{"compound": "rhombohedral potassium niobium oxide", "space_group": "R3m, No. 160", "method": "r²SCAN", "magnetic moment per atom [Bohr magnetons per atom]": 0.00}
{"compound": "manganese gallium carbide Mn6Ga2C", "space_group": "P4/mmm, No. 123", "method": "r²SCAN", "volume [A^3/atom]": 13.3}
{"compound": "Ca8La8Mn7Fe8ZrO48", "space_group": "P1, No. 1", "method": "HSE", "remark": "the magnetic order is undecided", "max. atomic moment [μ_B]": 3.98, "net magnetization [T]": 0.78}
{"compound": "magnesia", "observed": "volume = 9.34 Å³/atom (296 K, diffraction)", "method": "HSE", "volume [A^3/atom]": 9.3}
{"compound": "barium strontium scandium oxide Ba24Sr11ScO36", "space_group": "Pmm2, No. 25", "method": "r2SCAN0", "mass per unit volume [g/cm^3]": 5.80, "decomposition energy ΔE_d (compound minus competing phases) [meV atom⁻¹]": 44}
{"compound": "silver cadmium vanadium oxide AgCdVO4", "space_group": "Pnma, No. 62", "method": "HSE", "calculated electronic band gap [eV]": 3.53}
{"compound": "Sc2GeSe4", "space_group": "Fd-3m, No. 227", "method": "the study of doping limits (r2SCAN+rVV10, against HSE06's band edges)", "n-type doping limit below the CBM [eV]": 1.10, "lowest Fermi level attainable by p-type doping, referenced to the VBM [eV]": -0.35, "higher of the two doping limits, each measured into the gap from its band edge [eV]": 1.10}
{"compound": "Sc2CoGa8", "space_group": "P4/mmm", "system": "(113) surface, no spin", "method": "r²SCAN", "work function Φ [eV]": 4.42}
{"compound": "gamma-YDS", "system": "cobalt interstitial", "method": "the study of a defect in HSE06 (with r2SCAN's lattice and size correction)", "donor level below the CBM (HSE06) [eV]": 1.36, "HSE06 defect acceptor level above the VBM [eV]": 5.56, "deepest defect energy level above the VBM or below the CBM, whichever is closer (DFT-HSE06) [eV]": 3.13}
{"compound": "zinc-blende GeSi", "space_group": "F-43m, No. 216", "system": "neutral silicon vacancy", "method": "r2SCAN with the RPA's correction", "formation energy of a neutral vacancy of the least electronegative element, including the random phase approximation correction [eV]": 3.43}
{"compound": "yttrium indium nitride Y3InN", "space_group": "Pm-3m, No. 221", "system": "chlorine interstitial", "method": "r²SCAN", "interstitial chlorine binding energy [eV]": -0.04, "volume change on inserting one Cl atom [Å^3]": 21.2, "net cell magnetic moment change ΔM for one added Cl atom [μ_B]": 0.00}
{"compound": "K2AuBi intermetallic", "space_group": "Cmcm, No. 63", "method": "r2SCAN+rVV10", "effective mass of electrons [m_0]": 0.37}
{"compound": "yttrium zirconium manganese germanide YZrMn4Ge4", "space_group": "P4/mmm, No. 123", "method": "r²SCAN", "ΔH_f [eV/atom]": -0.48}
{"compound": "molybdenum nickel phosphide MoNiP", "space_group": "Pnma, No. 62", "method": "r²SCAN", "modulus of rigidity [GPa]": 77, "Young's modulus [GPa]": 210}
{"compound": "SrGeSe2", "space_group": "P21/c, No. 14", "method": "r2SCAN+rVV10", "modulus of rigidity [GPa]": 15, "Young's modulus [GPa]": 38}
{"compound": "titanium aluminum silicide TiAl2Si", "space_group": "I4/mmm, No. 139", "method": "r²SCAN", "modulus of rigidity [GPa]": 93, "Young's modulus [GPa]": 224}
{"compound": "lutetium copper manganese oxide Lu24Cu7MnO48", "space_group": "P-1, No. 2", "method": "r2SCAN+U", "remark": "the magnetic order is undecided", "magnetic moment per atom [Bohr magnetons per atom]": 0.05}
{"compound": "sodium cobalt gallium oxide Na2CoGaO4", "space_group": "R-3m, No. 166", "method": "r2SCAN+U", "ΔH_f [eV/atom]": -1.82}
{"compound": "barium calcium ruthenium oxide BaCa2RuO5", "space_group": "Immm, No. 71", "system": "(0 1 1) face", "method": "r²SCAN", "ionisation energy [eV]": 1.75}
{"compound": "BaGe3SiO9", "space_group": "P-6c2, No. 188", "method": "r²SCAN", "bulk modulus B [GPa]": 126}
{"compound": "titanium tungsten sulfide Ti15WS32", "space_group": "R-3m, No. 166", "method": "r2SCANh", "max. atomic moment [μ_B]": 0.82, "net magnetization [T]": 0.02}
{"compound": "GaSiTe", "space_group": "R-3m, No. 166", "method": "HSE", "calculated direct band gap [eV]": 1.71, "calculated band gap including spin-orbit coupling [eV]": 1.29}
{"compound": "chalcopyrite MgSiAs2", "space_group": "I-42d", "method": "RPBE", "remark": "+0.22 eV on another face", "CH3 adsorption energy (RPBE) [eV]": 0.52}
{"compound": "AgAsTeO6", "space_group": "P-31c", "method": "r²SCAN", "modulus of rigidity [GPa]": 33, "Young's modulus [GPa]": 88}